Computed values

1. corundum-type In₂O₃ (0001) surface in R3̄c, 7.3 Å film: HSE06@PBE electron affinity 4.90 eV [observed: In2O3 (Ia-3): electron affinity 4.3 eV]
2. CdZnS2 in P-4m2, neutral Cd-on-Zn antisite, 32-atom cell, from the pure elements: MACE-MPA-0 (machine-learned potential) formation energy 0.34 eV
3. titanium molybdenum silicide (TiMoSi₄) in F222: r2SCAN density of states within about 0.4 eV of the Fermi level 0.338 states/eV per atom
4. alpha-Ti in P6₃/mmc: rSCAN density of states within about 0.4 eV of the Fermi level 1.070 states/eV per atom
5. rock-salt TaC in Fm-3m, (001) surface, 6.7 Å film: PET-OMAD-S (machine-learned potential) surface energy 1.66 J/m2 [observed: TaC (phase not stated): mean surface energy 1.29 J/m² (1373 K)]
6. KF in Fm-3m, (001) surface, 10.6 Å film: r2SCAN electron affinity 0.31 eV
7. Ta₂VCN₂ (010) surface in Amm2, 13.6 Å film: PBE mean distance to the nearest neighbour 1.988 Å, distance between the film's outermost nuclei 12.32 Å, shortest distance between two atoms 1.879 Å
8. Ga₈Te₂Se₃S₃ in P3m1: PET-OMat-S+D3(BJ) (machine-learned potential) (remark: doubtful: the cell and its end members may not have kept one structure) energy of mixing from Ga4TeSe3 and Ga4TeS3 in the P3m1 structure 6.031 meV/atom
9. GaAlNAs (112̄0) surface in P3m1, 7.2 Å film: r2SCAN calculated smallest direct gap 0.868 eV
10. ilmenite-type NaNbO3 in R-3, (10-11) surface, 4.4 Å film: PBE (remark: doubtful: it includes the strain energy of another functional's geometry) surface energy 0.64 J/m2
11. tetragonal BaTiO₃: MACE-MPA-0 (machine-learned potential) volume 13.4 Å³/atom [observed: volume 12.86 Å³/atom (diffraction)]
12. PbGe in P3m1: PET-OMAD-S (machine-learned potential) volume 26.7 Å³/atom
13. zinc-blende ZnSe in F-43m, (110) surface, 8.1 Å film: HSE06 calculated band gap 2.87 eV [observed: bulk ZnSe (zincblende, F-43m): band gap 2.67 eV]
14. GeSSe in P3m1, sheet, 3 layers: PBE+D3(BJ) (remark: doubtful) work function 5.93 eV
15. hcp Ag (0001) surface, 7.2 Å film: PBEsol (remark: doubtful: it includes the strain energy of another functional's geometry) surface energy 1.02 J/m2 [observed: Ag (Fm-3m): mean surface energy 1.1 J/m² (at the melting point)]
16. rutile GeO₂ in P4₂/mnm, Va_O×, 24-atom cell, Ge-rich: TPSS (remark: doubtful: it includes the strain energy of another functional's geometry) formation energy 2.00 eV